DFT results

The (11-20) surface of HfTaNb2N4 (space group P3m1) (7.5 Å film) was studied in PET-MAD-S 1.6 (machine-learned potential), where its surface energy γ equals 2.72 J/m2. A free-standing 2D crystal of Sn2SbS2I3 (space group Cmc21) (1L) was studied in LDA, where its ionization potential (IP) equals 5.45 eV. Mo3Fe3Ge2 (space group Pmmm) was studied in GGA-PBEsol, where its density of states N(E) averaged over approximately EF ± 0.4 eV equals 0.910 states/eV per atom, its near-EF spin polarization equals -24.74 % and its maximum local spin moment equals 2.282 Bohr magnetons. CSi3 (space group P2/m) was studied in GFN1-xTB (tight binding), where its density of states N(E) averaged over approximately EF ± 0.4 eV equals 0.137 states/eV per atom. Pd3PtGeSi3 (space group Pm) was studied in RPBE (remark: doubtful: it includes the strain energy of another functional's geometry), where its enthalpy of mixing ΔH_mix from the Pm end members Pt4GeSi3 and Pd4GeSi3 equals -7.041 meV/atom. Within LDA, a (110)-oriented surface of FePtNi2 (space group Pmmm) (4.1 Å thick) is found to have a density of states N(E) averaged over approximately EF ± 0.2 eV of 1.149 states/eV per atom, a near-EF spin polarization of -55.92 % and a maximum local spin moment of 2.828 Bohr magnetons. Within GGA-PBEsol, half-Heusler ScNiSb (space group F-43m) is found to have a lattice constant a of 6.031 Å, a calculated density of 6.824 g/cm³, a nearest-neighbor distance averaged over all atoms of 2.612 Å and a shortest interatomic distance d_min of 2.612 Å. In experiments on ScNiSb (F-43m), a = 6.076 Å (half-Heusler, MgAgAs type, 300 K, powder X-ray diffraction). Within PBE0@PBE, alpha-quartz GeO2 is found to have a calculated energy gap of 6.14 eV. When it is measured, the band gap is 6.6 eV (hexagonal, quartz type). Within GGA-PBEsol, the (010) surface of InGa2Al3N6 (space group Cm) (14.4 Å film) is found to have an ionization potential (IP) of 6.09 eV. Within GGA-PBE, hexagonal CoNiP is found to have a formation energy of -0.50 eV per atom. Within GGA-PBE, a (010)-oriented surface of CoNiGeSi (space group Pmn21) (5.3 Å thick) is found to have a vacuum work function of 4.55 eV. A (001)-oriented surface of trirutile-type Li2TiF6 (4.5 Å thick) was studied in r2SCAN+D3(BJ)-ATM, where its electron affinity (EA) equals 3.64 eV. Within GGA-PBEsol, a (010)-oriented surface of TaNbO5 (space group P21/m) (3.8 Å thick) is found to have an electron affinity (EA) of 4.04 eV. A (001)-oriented surface of ordered Hf0.5Zr0.5O2 (space group P21/c) (10.8 Å thick) was studied in GGA-PBE, where its calculated energy gap equals 3.56 eV. Ba2Sr2MoRuO8 (space group C2) was studied in GGA-PBE, where its lattice constant a equals 5.599 Å, its unit-cell edge length b equals 13.28 Å and its c-axis lattice parameter equals 5.595 Å. Within GGA-PBE, the point defect B_C (site 2 of 2) in Pb3C2Ge (space group P3m1) (B doping level: 12.5%) is found to have a lattice constant a of 3.970 Å, a c-axis lattice parameter of 10.38 Å, an average nearest-neighbor distance at the 4-coordinate dopant site of 2.386 Å and a ΔV/V (per-atom volumes) of -0.197 %. Within LDA, a (0001)-oriented surface of Ru3Ga (space group P63/mmc) (6.5 Å thick) (remark: doubtful: it includes the strain energy of another functional's geometry) is found to have a surface energy γ of 2.12 J/m2. Within rVV10, the neutral point defect Te_Mo (site 2 of 2) in ordered W0.5Mo0.5Te2 (space group Pm) (24-atom supercell) is found to have an average outward displacement of the defect's nearest neighbors of 0.206 Å and a max. displacement of host atoms of 0.743 Å. Within r²SCAN, a (11-20)-oriented surface of PbSnSe2 (space group R-3m) (8.5 Å thick) is found to have an electron affinity (EA) of 3.64 eV. A (101)-oriented surface of Th2Ag (space group I4/mcm) (11.3 Å thick) was studied in r²SCAN, where its density of states N(E) averaged over approximately EF ± 0.2 eV equals 1.273 states/eV per atom. Within PW91, a free-standing 2D crystal of MnBi2Se2Te2 (space group R-3m) (1L) is found to have a maximum local spin moment of 4.454 Bohr magnetons. A (11-20)-oriented surface of hexagonal MoP (9.6 Å thick) was studied in GGA-PBEsol, where its nearest-neighbor distance averaged over all atoms equals 2.403 Å, its geometric slab thickness excluding atomic radii equals 8.279 Å and its shortest interatomic distance d_min equals 2.356 Å. A (11-20)-oriented surface of TiHfCN (space group R3m) (6.3 Å thick) was studied in r2SCAN+SOC (remark: doubtful), where its density of states N(E) averaged over approximately EF ± 0.2 eV equals 0.370 states/eV per atom. Within r2SCAN+rVV10, the point defect N_O in Li3OCl (space group Pm-3m) (1 out of 8) is found to have a net spin magnetisation per cell of 1 Bohr magnetons and a maximum local spin moment of 0.560 Bohr magnetons.